{"compound": "tetragonal KAg2SbSe4", "space_group": "No. 121", "system": "+0.5% biaxial strain parallel to (100)", "method": "DFT-HSE06", "calculated direct band gap [eV]": 1.846, "strain energy [meV atom⁻¹]": 0.090, "average in-plane stress (tensile positive) [GPa]": 0.113}
{"compound": "trigonal InGa5P3Bi3", "space_group": "No. 156", "method": "DFT-PBEsol", "remark": "without LO-TO splitting", "highest optical phonon frequency at Γ [cm-1]": 326}
{"compound": "cubic LiYC", "space_group": "No. 216", "method": "DFT-PBEsol", "remark": "doubtful", "static dielectric constant": 18.9}
{"compound": "triclinic MgZn3Si4As8", "space_group": "No. 1", "method": "mTASK", "hole effective mass (harmonic mean over directions) [m0]": 0.305}
{"compound": "PtIrNi2Al4", "space_group": "Pmm2", "method": "DFT-PBEsol", "electron-phonon resistivity at 300 K [μΩ cm]": 12.0}
{"compound": "RbCdTlCl6", "space_group": "P312", "system": "on the lattice of CsCdTlCl6", "method": "DFT-HSE06", "calculated direct band gap [eV]": 3.716}
{"compound": "tetragonal MgSeO4", "space_group": "No. 82", "system": "(001) biaxial strain, ε_∥ = +1.5%, ε_⊥ = 0", "method": "DFT-r2SCAN", "remark": "without LO-TO splitting", "highest optical phonon frequency at Γ [cm-1]": 919}
{"compound": "orthorhombic PtNO2F6", "space_group": "No. 65", "system": "at 1 GPa", "method": "DFT (LDA)", "N(E) within ~0.2 eV of E_F [states/eV per atom]": 0.701, "spin polarization near the Fermi level [%]": -61.90, "maximum local spin moment [μB]": 0.476}
{"compound": "tetragonal HfSc3Ta4Ga4", "space_group": "No. 107", "system": "ε_[100] = -1.5%, uniaxial", "method": "DFT-PBEsol", "cell volume per atom [Å^3/atom]": 18.5}
{"compound": "trigonal Fe2CoIr6", "space_group": "No. 162", "system": "+3% biaxial strain parallel to (0001)", "method": "PET-OMat-S (machine-learned potential)", "remark": "without LO-TO splitting", "highest optical phonon frequency at Γ [cm-1]": 275}
{"compound": "rhombohedral HfSn2S6", "space_group": "No. 148", "method": "DFT-r2SCAN", "electron effective mass m* [m0]": 0.50}
{"compound": "rhombohedral K2BaSnI6", "space_group": "No. 146", "method": "DFT-HSE06", "cell volume per atom [Å^3/atom]": 49.6}
{"compound": "rutile-type IrO2", "system": "ε_[110] = -2%, uniaxial", "observed": "unstrained IrO2 (P42/mnm): volume = 10.68 Å³/atom (diffraction)", "method": "DFT (LDA)", "cell volume per atom [Å^3/atom]": 10.3}
{"compound": "TaMnIrAl", "space_group": "F-43m", "system": "-0.75% uniaxial strain along [111]", "method": "DFT-r2SCAN", "min. optical phonon freq. at Γ (imag. as negative) [cm-1]": 174.5}
{"compound": "rhombohedral CdSnO3", "space_group": "No. 167", "observed": "CdSnO3 (perovskite type, Pnma): density = 7.615 g/cm³ (X-ray cell volume)", "method": "DFT-r2SCAN", "mass per unit volume [g cm⁻³]": 7.532, "mean NN distance [angstrom]": 2.086, "lattice parameter along the a axis [angstrom]": 5.554, "unit-cell parameter c [angstrom]": 13.82, "minimum nearest-neighbour distance for Sn [angstrom]": 2.063}
{"compound": "Mg4Ag3Ga", "space_group": "P4/mmm", "method": "DFT-PBEsol", "min. optical phonon freq. at Γ (imag. as negative) [cm-1]": 61.79}